DFT results

Q: What does LDA give for rhombohedral In6GaAs7 (space group R3m) (+1% biaxial strain parallel to (0001), zero out-of-plane strain)?
A: The calculated band gap Eg is 0.00 eV.

Q: What does optB88-vdW give for orthorhombic ordered Cd0.8Zn0.2Te (space group Imm2) (-4.5% biaxial strain parallel to (001), zero out-of-plane strain)?
A: The calculated band gap Eg is 0.86 eV.
When unstrained Cd0.8Zn0.2Te (alloy, F-43m) is measured, the band gap is 1.57 eV (300 K, optical transmission cut-on).

Task: estimate the vdW-DF-cx result for PtPdSTe (space group R3m) (on the lattice of PtNiSTe).
Answer: calculated band gap Eg 0.00 eV

Q: What does HSE06@PBE give for trigonal ordered GaTe0.25Se0.25S0.5 (space group P3m1) ((0001) in-plane biaxial strain of -1.6%)?
A: The calculated band gap Eg is 0.91 eV.